Within a learned potential, Reuss's bound at 300 K, on a structure that the potential relaxed and DFT didn't, zircon-type tantalum borate is found to have a KR (300 K, MLIP) of 294.2 GPa.
Within a learned potential, Reuss's bound at 300 K, on a structure that the potential relaxed and DFT didn't, Rb6MgF8 (No. 225) is found to have a KR (300 K, MLIP) of 30.1 GPa.
Within a learned potential, Reuss's bound at 300 K, on a structure that the potential relaxed and DFT didn't, Lu3Au3Sb4 (No. 220) is found to have a KR (300 K, MLIP) of 95.8 GPa.
Cs2HgPdF6 (No. 225) was studied in a learned potential, Reuss's bound at 300 K, on a structure that the potential relaxed and DFT didn't, where its KR (300 K, MLIP) equals 69.0 GPa.
YSnSbO6 (No. 149) was studied in a learned potential, Reuss's bound at 300 K, on a structure that the potential relaxed and DFT didn't, where its KR (300 K, MLIP) equals 150.2 GPa.
TaSi2 (P6222) was studied in a learned potential, Reuss's bound at 300 K, on a structure that the potential relaxed and DFT didn't, where its KR (300 K, MLIP) equals 188.1 GPa. When it is measured, the bulk modulus is 192.5 GPa (295 K, resonant ultrasound spectroscopy).
Within a learned potential, Reuss's bound at 300 K, on a structure that the potential relaxed and DFT didn't, Cs2PbZnF6 (No. 225) is found to have a KR (300 K, MLIP) of 59.6 GPa.
Within a learned potential, Reuss's bound at 300 K, on a structure that the potential relaxed and DFT didn't, LiTi2N3 (No. 71) is found to have a KR (300 K, MLIP) of 207.9 GPa.
Ba6CeO8 (No. 225) was studied in a learned potential, Reuss's bound at 300 K, on a structure that the potential relaxed and DFT didn't, where its KR (300 K, MLIP) equals 74.7 GPa.
Within a learned potential, Reuss's bound at 300 K, on a structure that the potential relaxed and DFT didn't, Sc2ZrS5 (No. 12) is found to have a KR (300 K, MLIP) of 45.5 GPa.
Y2CrSbO7 (No. 74) was studied in a learned potential, Reuss's bound at 300 K, on a structure that the potential relaxed and DFT didn't, where its KR (300 K, MLIP) equals 192.0 GPa.
Within a learned potential, Reuss's bound at 300 K, on a structure that the potential relaxed and DFT didn't, PON (I41/a) is found to have a KR (300 K, MLIP) of 9.6 GPa. In the lab, PON (cristobalite-type, I-42d) shows a bulk modulus of 59.8 GPa (single crystal, 298 K, fourth-order Birch-Murnaghan fit to 55 GPa, single-crystal X-ray diffraction).
Within a learned potential, Reuss's bound at 300 K, on a structure that the potential relaxed and DFT didn't, Ti2OH (R-3m) is found to have a KR (300 K, MLIP) of 185.7 GPa.
Cu4Cd2Zn (No. 148) was studied in a learned potential, Reuss's bound at 300 K, on a structure that the potential relaxed and DFT didn't, where its KR (300 K, MLIP) equals 96.5 GPa.
magnesium thioaluminate (MgAl2S4) (No. 63) was studied in a learned potential, Reuss's bound at 300 K, on a structure that the potential relaxed and DFT didn't, where its KR (300 K, MLIP) equals 30.8 GPa.
Ca4PtGa12 (No. 229) was studied in a learned potential, Reuss's bound at 300 K, on a structure that the potential relaxed and DFT didn't, where its KR (300 K, MLIP) equals 57.7 GPa.
cubic titanium carbide was studied in a learned potential, Reuss's bound at 300 K, on a structure that the potential relaxed and DFT didn't, where its KR (300 K, MLIP) equals 257.8 GPa. In the lab, TiC (Fm-3m) shows a bulk modulus of 242.2 GPa (rock-salt).
cuprous oxide (Cu2O) (No. 12) was studied in a learned potential, Reuss's bound at 300 K, on a structure that the potential relaxed and DFT didn't, where its KR (300 K, MLIP) equals 89.8 GPa. Experimentally, Cu2O (cubic cuprite-type, Pn-3m) has a bulk modulus of 114.4 GPa.